Calculated properties

Within DFT-PBEsol, NbVCo [Amm2] is found to have a net magnetization of 0.00 μB/atom.

Within HSE06+D3, Sr₂CdAs₂ [Cmc2₁] is found to have a volume per atom of 27.2 Å³/atom. When Sr2CdAs2 (Cmc21) is measured, the volume is 28.52 Å³/atom (150 K, diffraction).

Within DFT (r2SCAN), Ti₃S [Cmcm] is found to have a net magnetization of 0.00 μB/atom.

hexagonal copper monoselenide was studied in the RPA on a reaction (on r²SCAN's orbitals, with some energies from r²SCAN) (remark: from its rivals), where its RPA average voltage vs. Li down to 0.05 V equals 1.59 V.

Ni3In [P63/mmc] was studied in DFT (r2SCAN), where its E_f equals -0.06 eV per atom. Measurements on Ni3In (P63/mmc) find a formation enthalpy of -47.1 kJ/mol (at 298 K).

Cr₃AlC₂ [P6₃/mmc] was studied in DFT (r2SCAN), where its net magnetization equals 0.39 μB/atom.

The (001) surface of Co2Al [P4/mmm] was studied in DFT (r2SCAN), where its surface formation energy equals 2.37 J m⁻².

Within DFT (r2SCAN), a (201)-oriented NaP₅ surface [Pnma] is found to have a surface formation energy of 0.49 J m⁻².

Within r²SCAN+rVV10, Si₂TeS [P2₁/m] is found to have a bulk modulus K of 27 GPa.

Within DFT (r2SCAN), the (151) surface of Mn5Ir [Cmmm] is found to have a surface formation energy of 1.89 J m⁻².

Mn2Ni5Ge [P4/mmm] was studied in DFT (r2SCAN), where its largest atomic magnetic moment equals 3.60 μ_B, its magnetization equals 0.04 T, its abs((N_↑ − N_↓)/(N_↑ + N_↓)) at EF equals 16 % and its energy of the lowest non-ferromagnetic order relative to the ferromagnetic state equals -156 meV per magnetic atom.

Within r²SCAN+U, CoFe₃(PO₄)₄ [Pm] is found to have a shear modulus of elasticity of 53 GPa and a Young's modulus E of 124 GPa.

Within r²SCAN+rVV10, a (010)-oriented InSnF₃ surface [Cm] is found to have a surface formation energy of 0.30 J m⁻².

Within r²SCAN+rVV10, As₂O₃ (diarsenic trioxide) [P2₁] is found to have a net magnetization of 0.00 μB/atom.

Within the RPA on the bulk modulus (on r²SCAN's orbitals), oP10-chromium tetraboride is found to have a B_RPA of 253 GPa. Measurements on it find a bulk modulus of 230 GPa (powder, high-pressure X-ray diffraction).

Within AFQMC on cohesion (against r²SCAN), AlSbO₃ [R3̄] is found to have a cohesive energy correction ΔE_coh from AFQMC of 0.00 eV per atom.

Within DFT (r2SCAN), spinel MgRh2O4 [Fd-3m] is found to have a bulk modulus K of 188 GPa.

Within DFT (r2SCAN), a (101)-oriented MnAu surface [P4/mmm] is found to have a surface formation energy of 1.21 J m⁻².

a (010)-oriented MnPd₆Zn₅ surface [Cmmm] was studied in DFT (r2SCAN), where its vacuum work function equals 4.43 eV.

Cu₃Ag [P4/nmm] was studied in DFT (r2SCAN), where its computed band gap equals 0.00 eV.

Ga₂SiSe [I4̄2d] was studied in an optimally tuned hybrid (PBE-based, with a spin-orbit correction), where its computed Eg^dir − Eg (optimally tuned hybrid) equals 0.10 eV.

Zn₃Al₂Te₆ [C2] was studied in r²SCAN+rVV10, where its calculated density equals 5.19 g/cm^3, its energy relative to competing phases equals 10 meV/atom and its E_coh equals 3.04 eV per atom.

Within DFT (r2SCAN), a (101̄0)-oriented KGeP surface [P6₃mc] is found to have a surface formation energy of 0.52 J m⁻².

Within DFT (r2SCAN), La₁₂Ni₅In [Immm] (no spin) is found to have a calculated density of 6.59 g/cm^3, an E_coh of 4.32 eV per atom and a N(EF) of 0.888 per eV per atom.